DFT results

Calculations on the tantalum tungsten molybdenum carbide TaW2Mo2C5 (space group P3m1, No. 156) with SCAN yield a volume of 10.5 Å³/atom.
With r2SCAN meta-GGA, we obtain for Si4C3Ge (space group I-42m) (at 2.5 GPa) a volume of 12.4 Å³/atom.
With DFT (PBEsol), we obtain for RbPBr6 (space group C2/m) (-1.5% biaxial strain in the (001) plane) a volume of 32.8 Å³/atom.
With r2SCAN meta-GGA, we obtain for the yttrium aluminum phosphide YAlP2 (space group P3m1, No. 156) a volume of 25.6 Å³/atom.
With DFT-LDA, we obtain for CdZn2SeTe2 (space group P2, No. 3) a volume of 24.6 Å³/atom.
With DFT (PBEsol), we obtain for the calcium tin oxide Ca6SnO8 (space group Fm-3m, No. 225) (at a pressure of 3 GPa) a volume of 13.9 Å³/atom.
Calculations on V2Ni intermetallic (space group Fmmm, No. 69) (+1% equibiaxial strain in (010)) with HSE06 hybrid DFT yield a volume of 12.1 Å³/atom.
With DFT-LDA, we obtain for CrRh2 intermetallic (space group P6_3/mmc, No. 194) a volume of 12.5 Å³/atom.
Calculations on CdHfZn4 (space group P6/mmm) with DFT-LDA yield a volume of 15.7 Å³/atom.
With HSE06 hybrid DFT, we obtain for MnFe2Ga3 intermetallic (space group Cmmm, No. 65) a volume of 14.0 Å³/atom.
Calculations on SrScPO (space group Pmc2_1, No. 26) with DFT (PBEsol) yield a volume of 23.0 Å³/atom.
With SevenNet-0 (machine-learned potential), we obtain for Mg6SO3Se2 (space group P1, No. 1) (+1% equibiaxial strain in (100)) a volume of 18.3 Å³/atom.
Calculations on the calcium magnesium selenide CaMgSe2 (space group P4/mmm, No. 123) (-1% equibiaxial strain in (100)) with PBEsol+D3 yield a volume of 22.3 Å³/atom.
Calculations on CdCu4S4Se (space group R3m) with PET-MAD-S 1.6 (machine-learned potential) yield a volume of 19.1 Å³/atom.
Calculations on MnCo2AuN (space group P4/mmm) with DFT (PBEsol) yield a volume of 11.1 Å³/atom.
Calculations on BTe (space group Fmm2) with r2SCAN+D3(BJ) yield a volume of 21.1 Å³/atom.
With MACE-MPA-0 (machine-learned potential), we obtain for NaGaH4 (space group F-43m) a volume of 14.5 Å³/atom. Measurements on NaGaH4 (Cmcm) find a volume of 13.32 Å³/atom (diffraction).
With DFT-LDA, we obtain for the sodium molybdenum chloride NaMoCl6 (space group R-3, No. 148) ([0001] axis strained uniaxially by +3%) a volume of 22.5 Å³/atom.
Calculations on CaCd2Zn2S5 (space group R3m) with DFT (PBEsol) yield a volume of 23.3 Å³/atom.
With PET-OMAD-S (machine-learned potential), we obtain for TiNbMo6 intermetallic (space group Amm2, No. 38) a volume of 15.5 Å³/atom.
Calculations on Bi4SOSe2Cl4 (space group Cm, No. 8) with PET-OMat-S+D3(BJ) (machine-learned potential) (remark: doubtful: it relaxed to a cell whose proportions differ from the given one's by over 8%) yield a volume of 27.1 Å³/atom.
Calculations on Ti2MoCu (space group P4/mmm) with MS1 yield a volume of 15.1 Å³/atom.
With DFT-LDA, we obtain for Ag2Bi2SeSF4 (space group Amm2, No. 38) (remark: doubtful: it relaxed to a cell whose proportions differ from the given one's by over 8%) a volume of 19.5 Å³/atom.
Calculations on ordered Hg0.75Zn0.25Te (space group Amm2, No. 38) (at a pressure of 2 GPa) with r2SCAN+D4 yield a volume of 31.9 Å³/atom.